First-principles data

Q: What does MACE-MPA-0 (machine-learned potential) give for magnesium tin nitride (space group P3m1) ((11$\bar{2}$0) plane strained biaxially by +0.8%)?
A: The volume per atom is 15 A^3/atom.

Task: estimate the PET-OMat-S (machine-learned potential) result for titanium orthosilicate (space group I$\bar{4}$) ((110) plane strained biaxially by +0.5%).
Answer: strain energy E$_s$ 0.281 meV atom⁻¹ and mean in-plane normal stress in the tension-positive convention 0.431 GPa

Task: estimate the PBE result for the hafnium tin nitride Hf$_3$Sn$_3$N$_8$ (space group R$\bar{3}$m).
Answer: calculated energy band gap 0.2 eV

Q: What does PBE give for rock-salt VC (space group Fm-3m)?
A: The volume per atom is 9 A^3/atom.
In the lab, it shows a volume of 9.14 Å³/atom (diffraction).

Q: What does PBEsol give for the indium gallium nitride InGa$_5$N$_6$ (space group Cm) ((001) plane strained biaxially by +1.5%)?
A: The strain energy E$_s$ is 4.592 meV atom⁻¹ and the mean in-plane normal stress in the tension-positive convention is 4.523 GPa.

Q: What does rigid-ion Morse (force field) give for cubic perovskite barium tin oxide (-1% [111] uniaxial strain)?
A: The lowest zone-center optical phonon frequency (negative if imaginary) is 139.7 cm⁻¹.

Task: estimate the PBE result for intermetallic Sr$_2$CoIn$_3$ (space group P6$_3$/mmc).
Answer: largest local magnetic moment (spin contribution) 1.180 Bohr magnetons

Q: What does PBE give for the hafnium zirconium tantalum nitride HfZrTaN$_3$ (space group P3m1) (P = 5 GPa)?
A: The volume per atom is 11 A^3/atom.

Task: estimate the PET-MAD-S 1.6 (machine-learned potential) result for PtPdSi (space group F-43m).
Answer: lowest zone-center optical phonon frequency (negative if imaginary) 171.4 cm⁻¹

Task: estimate the non-SCC DFTB (tight binding) result for silicon dioxide (space group P6$_2$22) (P = 4 GPa).
Answer: volume per atom 13 A^3/atom
In the lab, SiO2 (P6222) at ambient pressure shows a volume of 13.23 Å³/atom (diffraction).

Task: estimate the PBEsol result for the barium calcium gold silicide BaCaAu$_2$Si$_2$ (space group Pmm2) (-1.5% [001] uniaxial strain).
Answer: volume per atom 24 A^3/atom

Task: estimate the r²SCAN result for A15 Nb3Sn (space group Pm-3n).
Answer: volume per atom 19 A^3/atom
Experimentally, it has a volume of 18.42 Å³/atom (diffraction).

Q: What does PBEsol give for SrHfSb$_2$Te$_2$ (space group P4mm) ((100) plane strained biaxially by -2.25%, remaining dimensions unchanged) (remark: without LO-TO splitting)?
A: The top zone-centre optical mode is 167 cm⁻¹.

Task: estimate the PBE+D3(BJ) result for AlB$_7$P$_8$ (space group Imm2) (P = 1.5 GPa).
Answer: a-axis length 3.258 Å, lattice parameter b 26.32 Å, c lattice constant 5.748 Å, density 2.361 g cm⁻³, mean nearest-neighbour distance 1.875 Å and minimum first-shell distance around Al 2.061 Å

Task: estimate the PBEsol result for intermetallic Li$_2$IrCd (space group F$\bar{4}$3m) (remark: doubtful).
Answer: density 8.762 g cm⁻³

Task: estimate the HSE06@PBE result for the zinc mercury telluride Zn$_3$HgTe$_4$ (space group P6$_3$mc).
Answer: calculated energy band gap 1.6 eV

Q: What does PBE+D3(BJ) give for Mo$_4$S$_5$Se$_3$ (space group P3m1) ((0001) plane strained biaxially by +2%)?
A: The volume per atom is 19 A^3/atom.

Task: estimate the PBEsol result for a two-dimensional crystal of tantalum tin sulfide TaSnS$_4$.
Answer: electronic density of states near the Fermi level (within about 0.2 eV) 0.419 states/eV per atom

Task: estimate the PBEsol result for titania (space group Fd$\bar{3}$m) ((001) plane strained biaxially by +2.4%, remaining dimensions unchanged).
Answer: lowest zone-center optical phonon frequency (negative if imaginary) 123.2 cm⁻¹, direction-averaged optical dielectric constant 3.273, long-wavelength index of refraction (isotropic average) 1.809 and birefringence Δn (n$_e$ − n$_o$) -0.022
As measured, unstrained TiO2 (phase not stated) has a refractive index of 2.6 (at 1060 nm, 298 K). As measured, unstrained TiO2 (rutile, P42/mnm) has an electronic permittivity of 7 (single crystal, direction not clearly stated) and a size of the birefringence of 0.287 (at 589 nm).

Task: estimate the SevenNet-l3i5 (machine-learned potential) result for Mg2Hg3O5 (space group Imm2).
Answer: volume per atom 16 A^3/atom

Q: What does revPBE give for Sr2HfPbO6 (space group P4/mmm) (remark: doubtful: it includes the strain energy of another functional's geometry)?
A: The enthalpy of formation is -2.4 eV atom⁻¹.

Task: estimate the SevenNet-l3i5 (machine-learned potential) result for Ga$_8$P$_7$As (space group F$\bar{4}$3m).
Answer: volume per atom 21 A^3/atom

Task: estimate the rev-vdW-DF2 result for ScGe$_2$SbSe$_5$ (space group P3m1) ((0001) plane strained biaxially by -0.75%).
Answer: calculated direct gap E$_g$,dir 0.675 eV

Q: What does SevenNet-l3i5 (machine-learned potential) give for intermetallic MnPt$_2$Pd$_9$ (space group P$\bar{3}$m1)?
A: The second-order elastic constant C$_{44}$ is 49.56 GPa, the Poisson's ratio ν$_H$ in the Hill approximation is 0.346, the longitudinal sound velocity v$_l$ (polycrystalline) is 4.456 km s⁻¹, the shear sound speed (polycrystalline) is 2.161 km s⁻¹ and the Debye temperature from elastic constants is 291.3 K.